RS-DDH run on PbAt2 in P6_3mc, #186 finished: theoretical bandgap energy = 2.2 eV
r2SCAN+D3(BJ) run on C7H8N4S in P2_1, #4, under biaxial strain of -1% in the (001) plane finished: volume = 10 Å3/atom; vs experiment: unstrained C7H8N4S (P21): volume = 10.49 Å³/atom (296 K, diffraction)
DFT (PBEsol) run on InAl5As3P3 in P3m1, #156 finished: formation energy from the elements = -0.4 eV per atom
r2SCAN meta-GGA run on Cr3SnO8 in P2 finished: density of states within about 0.4 eV of the Fermi energy = 0.355 states/eV per atom, degree of spin polarisation around E_F = 100 %, maximum atom-resolved spin moment = 2.372 μB
DFT (PBEsol) run on Si3Ge4 in C2/m, #12, under an applied pressure of 4 GPa finished: m_h* (harmonic average over directions) = 0.149 m_e
HSE06 hybrid DFT run on Ag2PdO2 in Immm, #71, under biaxial strain of +1% in the (010) plane finished: theoretical E_g^dir = 2.310 eV
r2SCAN meta-GGA run on W5Mn3 in I4/mmm, #139, in the Fe5Mn3 lattice finished: single-crystal elastic constant C33 = 788.6 GPa, single-crystal elastic constant C44 = 218.9 GPa, Poisson's ratio (Hill) = 0.348, longitudinal sound velocity v_l (polycrystalline) = 6.677 km/s, polycrystalline shear wave velocity = 3.226 km/s, elastic-constant Debye temperature T_D = 474.5 K
r2SCAN meta-GGA run on Sr2HfPtO6 in Fm-3m, #225, under an applied pressure of 10 GPa (remark: doubtful: two programs disagree under PBEsol) finished: 193 nm refractive index = 2.390, extinction coefficient k at 193 nm = 1.093
r2SCAN meta-GGA run on SiSb4S7 in P-3m1, #164 finished: electron effective mass m* = 0.24 m_e
HSEsol run on Fe3CoMn2 in C2/m, #12 finished: theoretical bandgap energy = 0.0 eV
mBEEF run on L12 TiPd3, under biaxial strain of -2.4% in the (111) plane finished: volume = 14 Å3/atom; vs experiment: unstrained TiPd3 (Pm-3m): volume = 13.94 Å³/atom (diffraction)
DFT (PBEsol) run on CoPd7Si2 in I4/mmm, #139 finished: magnetization M = 0.3 μB per atom